First-principles data

compound & symmetry & system & experiment & method & remark & result \\
\hline
ordered HfS$_{0.5}$Se$_{1.5}$ & - & nanosheet & - & SCAN & - & calculated smallest direct gap 1.047 eV \\
tetragonal ZrNi & P4/nmm & at 7.5 GPa & ZrNi (Cmcm) at ambient pressure: volume = 16.65 Å³/atom (diffraction) & PET-MAD-S 1.6 (machine-learned potential) & - & volume 16 Å³ per atom \\
tetragonal CoSbO$_{4}$ & I$\bar{4}$m2 & - & - & LDA & - & density of states within about 0.2 eV of the Fermi level 0.420 states/eV per atom; spin polarisation near the Fermi level -53.81 % \\
trigonal ordered W$_{0.5}$Mo$_{0.5}$SSe & P3m1 & at 1 GPa & - & WC & - & mean electron effective mass 0.51 electron masses \\
cubic SnSb & Fm$\bar{3}$m & on the lattice of SnAs & unstrained SnSb (alloy, R-3m): band gap = 0 eV (metallic, no gap) & PBEsol & - & calculated band gap 0.0 eV \\
γ-CuBr & - & - & highest zone-centre phonon = 135 cm⁻¹ (77 K, inelastic neutron scattering) & PBEsol & without LO-TO splitting & highest zone-center phonon frequency 144 cm⁻¹ \\
orthorhombic ordered Ge$_{0.875}$Sn$_{0.125}$ & Amm2 & - & - & PBEsol & - & formation energy 0.0 eV per atom \\
trigonal ordered GaTe$_{0.25}$Se$_{0.25}$S$_{0.5}$ & P3m1 & -2.4% biaxial strain in the (0001) plane & - & PBEsol0 & - & calculated band gap 1.5 eV \\
orthorhombic ordered Cd$_{0.5}$Zn$_{0.5}$Se$_{0.5}$S$_{0.5}$ & Pmm2 & -1% biaxial strain in the (001) plane & - & LDA+U & - & energy relative to the unstrained cell 0.969 meV/atom; mean in-plane stress, positive in tension -0.691 GPa \\
Li8HfO6 & R-3 & +2.4% biaxial strain in the (11-20) plane, other dimensions held & - & PET-OMAD-S+D3(BJ) (machine-learned potential) & - & energy relative to the unstrained cell 7.387 meV/atom; mean in-plane stress, positive in tension 5.596 GPa \\
hexagonal Tm$_{2}$Co$_{12}$P$_{7}$ & P$\bar{6}$ & - & - & PBE & - & formation energy -0.8 eV per atom \\
cubic Y$_{2}$FeAlO$_{6}$ & Fm$\bar{3}$m & - & - & PET-OMat-S (machine-learned potential) & without LO-TO splitting & highest zone-center phonon frequency 905 cm⁻¹ \\
orthorhombic Sr$_{3}$HfTi$_{2}$O$_{9}$ & Cmmm & - & - & PBEsol & - & volume 12 Å³ per atom \\
trigonal GeInSb$_{3}$S$_{7}$ & P3m1 & on the lattice of GeBiSb3S7 & - & B3LYP & - & calculated smallest direct gap 1.560 eV \\
SiSn & P3m1 & - & - & PBEsol & - & volume 27 Å³ per atom \\
rhombohedral MnSe & R$\bar{3}$m & +2% biaxial strain in the (11-20) plane & - & HSEsol & - & net magnetic moment 0.0 μB per atom \\
tetragonal CaZrO$_{3}$ & P4mm & - & CaZrO3 (perovskite type, Pnma): density = 4.621 g/cm³ (X-ray cell volume) & PBE & - & density 4.082 g/cm³; mean distance to the nearest neighbour 2.095 Å; lattice constant a 4.052 Å; mean distance from the Ca site to its 4 nearest neighbours 2.402 Å \\
MgLu & Pm-3m & on the lattice of MgY & - & r2SCAN & - & density of states within about 0.2 eV of the Fermi level 0.952 states/eV per atom; mean Fermi velocity 4.681 10⁵ m/s \\
trigonal GaAl$_{2}$As$_{2}$Bi & P3m1 & - & - & LDA & - & formation energy -0.2 eV per atom \\
NaCl-type SnS & - & - & volume = 24.39 Å³/atom (diffraction) & PBEsol & - & volume 24 Å³ per atom \\
NbAlMn2S6 & R3, rhombohedral & lattice parameters set to Cd2AlNbS6 values & - & PBEsol & - & largest spin moment on one atom 4.232 μB \\
orthorhombic ordered In$_{0.5}$Al$_{0.5}$As$_{0.5}$Sb$_{0.5}$ & Pmm2 & on the lattice of InGaAsSb & - & PBE & - & bulk modulus 47 GPa \\
monoclinic ordered W$_{0.5}$Mo$_{0.5}$Si$_{2}$ & P2 & - & - & PBEsol & - & lattice constant a 4.580 Å; lattice constant b 6.591 Å; lattice constant c 7.937 Å; density 8.153 g/cm³; mean distance to the nearest neighbour 2.556 Å; β of the conventional cell 90.02 ° \\
orthorhombic TiMo$_{2}$WTe$_{8}$ & Pmm2 & +3% biaxial strain in the (010) plane & - & PBE & - & density of states within about 0.4 eV of the Fermi level 0.391 states/eV per atom \\